First-principles data

A F_{O} center (6-fold site) in hexagonal La2O3 (biaxial ε_∥ = -1% on (0001), 11.1% F) was studied in PBE+D3(BJ) (remark: doubtful), where its total spin magnetic moment of the cell equals 0.000 μB and its max. atomic spin moment m_s equals 0.000 μB.

CsMn2P2 [I4/mmm] was studied in DFT (PBEsol), where its electronic DOS in a window of about ±0.4 eV centered on the Fermi energy equals 0.673 states/eV per atom, its spin polarisation near the Fermi level equals -59.58 % and its max. atomic spin moment m_s equals 1.674 μB. Measurements on CsMn2P2 (I4/mmm) find an ordered moment of 2.94 μB (for Mn, 3.5 K, neutron powder diffraction).

Within DFT (PBEsol), CsRbPbSnCl6 [P2/m] is found to have an electron band mass of 0.24 m_0.

Within DFT (PBE), a N_{O} center (site 3 of 3) in huntite-type B4Fe3O12Y [R32] (doped with 4.17% nitrogen) (remark: not the ground state; doubtful) is found to have a total spin magnetic moment of the cell of 27.1 μB.

Within DFT (PBEsol), a nanosheet of In2STe (remark: doubtful: it includes the strain energy of another functional's geometry) is found to have a mixing enthalpy ΔH_mix with respect to InTe and InS in the same 2D structure of 11.81 meV atom⁻¹.

AlCo2Ga (110) [P4/mmm] (6.0 Å slab) was studied in DFT-LDA, where its E_vac − E_F equals 4.93 eV.

Within DFT-LDA, anti-CdCl2-type CY2 (11-20) (10.7 Å slab) is found to have an E_vac − E_F of 2.93 eV. Measurements on CY2 (R-3m) find a work function of 2.9 eV (polycrystal, photoelectron spectroscopy).

Within DFT (r2SCAN), Hg2SeTe (11-20) [R3m] (9.1 Å slab) is found to have an ionization potential (IP) of 5.31 eV.

Within DFT-LDA, the (110) surface of Y2Sc2InN5 [I4/mmm] (4.7 Å film) is found to have an electron affinity (EA) of 3.35 eV.

Al3GaIn2Sb6 [C2] was studied in PET-OMat-S+D3(BJ) (machine-learned potential), where its G_H equals 24.10 GPa, its Young's modulus (Voigt–Reuss–Hill average) equals 61.83 GPa, its maximum zone-centre vibrational frequency of the computational cell equals 314.0 cm-1, its mixing energy relative to GaAlSb2 and InAlSb2 in the P-4m2 structure equals 1.385 meV atom⁻¹, its ν_H equals 0.283 and its H_V (empirical estimate) equals 3.639 GPa.

GeNiPt [Pmmn] was studied in DFT (r2SCAN) (remark: doubtful: it includes the strain energy of another functional's geometry), where its formation energy equals -0.25 eV atom⁻¹.

Within DFT (PBE), the (010) surface of HfTiSe4 [P21/m] (7.7 Å film) is found to have a calculated bandgap of 0.79 eV.

Within DFT (PBE), a Sn_{Ti} center in NTi (1 of 16 replaced) is found to have an electronic DOS in a window of about ±0.4 eV centered on the Fermi energy of 0.390 states/eV per atom.

InN (11-20) (9.0 Å slab) was studied in DFT (PBE), where its surface formation energy equals 1.26 J m⁻².

A V_{Sn}^0 center in S3SeSnTi [Ima2] (24-atom supercell) was studied in DFT (PBE), where its average outward displacement of the defect's nearest neighbors equals -0.330 Å and its maximum host-atom displacement Δr_max equals 2.144 Å.

Within DFT (PBE), a P_{O} center in IrO2 [P42/mnm] (1 of 16 replaced) is found to have a length of lattice vector a of 4.605 Å, a c of 3.220 Å, an average bond length at the dopant site (3 nearest neighbors) of 2.123 Å and a volumetric strain based on volume per atom of 4.203 %.

Within DFT (r2SCAN), C2SiTi [P3m1] is found to have a calculated bandgap of 1.23 eV.

B2FeTi (100) [Pmn21] (9.1 Å slab) was studied in DFT (r2SCAN) (remark: not the ground state; doubtful: it includes the strain energy of another functional's geometry), where its surface formation energy equals 3.39 J m⁻².

HfPSbTi [P63mc] was studied in DFT (PBEsol), where its electronic DOS in a window of about ±0.4 eV centered on the Fermi energy equals 0.369 states/eV per atom.

Within r2SCAN+D3(BJ), H3Mg3N [Pm-3m] is found to have a calculated largest gap near E_F of 3.744 eV and a calculated HOMO-LUMO gap of 3.744 eV.

A V_{Cr}^0 center in a sheet of CrGeTe3 (30-site supercell, all Δμ = 0 relative to the elemental phases) was studied in MACE-MPA-0 (machine-learned potential), where its E_f equals 1.75 eV.

Within PET-OMat-S (machine-learned potential), CoCu [P63/mmc] is found to have a volume of 11.3 A^3/atom.

ClNa (001) (11.2 Å slab) was studied in vdW-DF-cx, where its ionization potential (IP) equals 6.45 eV. When ClNa (Fm-3m) is measured, the ionisation energy is 8.54 eV (photoelectric threshold).

Within DFT (r2SCAN), the (001) surface of η-AuSn4 [Ccce] (9.8 Å film) is found to have an electronic DOS in a window of about ±0.2 eV centered on the Fermi energy of 0.396 states/eV per atom.

B20 AlPt (001) (7.4 Å slab) was studied in DFT (PBE), where its electronic DOS in a window of about ±0.2 eV centered on the Fermi energy equals 0.354 states/eV per atom.

A nanosheet of Se4SnTa [P2/m] (1 ML) was studied in rev-vdW-DF2, where its formation energy equals -0.45 eV atom⁻¹.

Within DFT (PBEsol), Ge4Sn [Imm2] is found to have a calculated density of 5.423 g/cc, an average nearest-neighbor distance of 2.491 Å, a length of lattice vector a of 4.135 Å, a b of 20.73 Å, a c of 5.845 Å and an average nearest-neighbor distance around Sn (CN = 4) of 2.622 Å.

A neutral Nb vacancy in Li2TaNbO6 [R3] (40-atom cell, from the pure elements) was studied in DFT-LDA (remark: doubtful: it includes the strain energy of another functional's geometry), where its E_f equals 18.52 eV.

Within DFT-LDA, a nanosheet of GaInSe2 [P63mc] (1 ML) (remark: doubtful) is found to have an ionization potential (IP) of 6.02 eV.

Within optB88-vdW, a N_{O} center (6-fold site) in HfO6RuSr2 [I4/m] (doped with 16.7% nitrogen) is found to have an electronic DOS in a window of about ±0.4 eV centered on the Fermi energy of 0.370 states/eV per atom, a spin polarisation near the Fermi level of 12.93 %, a total spin magnetic moment of the cell of 2.016 μB and a max. atomic spin moment m_s of 1.118 μB.

Within DFT (r2SCAN), a neutral Ge vacancy (next to 1 Ge and 3 Si) in SiGe [R3m] (under +2.4% of biaxial strain in the (0001) plane ({111} on the underlying cubic axes), 32-atom cell, Si-rich) (remark: doubtful: it includes the strain energy of another functional's geometry) is found to have an E_f of 4.03 eV.

Within SCAN, a nanosheet of GaIn2S3 is found to have an ionization potential (IP) of 6.62 eV.